Simulation summary

According to PBEsol, tetragonal CdZr2Sc2 (I4/mmm) (remark: without LO-TO splitting) has a highest Γ-point phonon frequency of 205 cm-1. At the PET-MAD-S 1.6 (machine-learned potential) level, Nb2GaP (R-3m) (on the lattice of Zr2GaP) (remark: without LO-TO splitting) shows a highest Γ-point phonon frequency of 357 cm-1. At the PBEsol level, monoclinic In2CdGeSbAs3 (Cm) (ε = +1.5% along [010], all other strain components zero) (remark: doubtful: differences from other cells or methods may come from unequal k-meshes, smearings or other settings; without LO-TO splitting) shows a highest Γ-point phonon frequency of 244 cm-1. At the r2SCAN level, rhombohedral In2Ni3Se2 (R-3m) (remark: without LO-TO splitting) shows a highest Γ-point phonon frequency of 335 cm-1. According to PET-OMAD-S (machine-learned potential), Hf6NiGe2 (P-62m) (-0.5% uniaxial strain along [0001]) (remark: without LO-TO splitting) has a highest Γ-point phonon frequency of 226 cm-1. Experimentally, unstrained SiO2 (rutile (stishovite), P42/mnm) has a highest zone-centre phonon of 967 cm⁻¹ (Raman scattering). According to PBEsol, moganite (SiO2) (+0.5% (010) biaxial strain) (remark: without LO-TO splitting) has a highest Γ-point phonon frequency of 1171 cm-1. According to PBEsol, tetragonal Nb2ScYGe2 (P4mm) (remark: without LO-TO splitting) has a highest Γ-point phonon frequency of 260 cm-1. At the PET-OMat-S (machine-learned potential) level, orthorhombic Ga9Mo2Ti (Fmmm) (fixed TiMo2Al9 cell) (remark: without LO-TO splitting) shows a highest Γ-point phonon frequency of 255 cm-1.